First-principles data

With PBEsol, we obtain for NaY2AgSe4 (P2/m) (-3% uniaxial strain along [010]) an energy relative to the unstrained cell of 5.652 meV/atom and a uniaxial stress, positive in tension of -2.535 GPa.
Calculations on BaGe₂LaRh₂ (P4mm, no. 99) with PBEsol yield a volume of 22.9 Å³ per atom.
Calculations on ZnCrO3 (R-3) with HSE06 (remark: doubtful: the run may have ended in a false, metastable or unconverged electronic or spin state; without LO-TO splitting) yield a highest zone-center phonon of 700 cm⁻¹.
With RPA@r2SCAN, we obtain for FeNb₂Ti₂V (C2/m, no. 12) an energy of mixing from Ti2V3Fe and Ti2Nb3Fe in the R-3m structure of 17.80 meV/atom.
Calculations on AsAu₃Te₄ (I-42m, no. 121) (+1.5% biaxial strain in the (001) plane) with r2SCAN+D4 yield a volume of 30.4 Å³ per atom.
With PBEsol+DMFT, we obtain for AuPd₂Sc₃ (P4/mmm, no. 123) (on the lattice of Sc3Pd2Ni) a theoretical band gap of 0.00 eV.
With r2SCAN, we obtain for Ge₂Pb₂STe₃ (R3m, no. 160) (+3.6% biaxial strain in the (0001) plane) a lowest optical phonon at the zone centre (negative if imaginary) of -38.32 cm⁻¹.
With TPSS, we obtain for ScNbO₄ (scandium orthoniobate) (Pnc2, no. 30) a theoretical smallest direct gap of 3.574 eV. When ScNbO4 (monoclinic wolframite-type, P2/c) is measured, the band gap is 4.8 eV (powder, UV-vis diffuse reflectance).
With PBEsol, we obtain for HfSiTa (Ima2, no. 46) (on the lattice of HfZrSi) (remark: without LO-TO splitting) a highest zone-center phonon of 346 cm⁻¹.
With HSE06+BSE, we obtain for O₈Pb₂SiSn (Immm, no. 71) (on the lattice of SnGe2SiO8) a refractive index at 589 nm with excitons of 2.023.
Calculations on ordered Mg₀.₈Zn₀.₂O (I4/m, no. 87) with WC (remark: doubtful) yield a hole mass (harmonic mean over directions) of 2.496 m_e.
With HSE06, we obtain for CdMg₂O₄Zn (P4mm, no. 99) (-3% biaxial strain in the (001) plane) a theoretical smallest direct gap of 2.982 eV.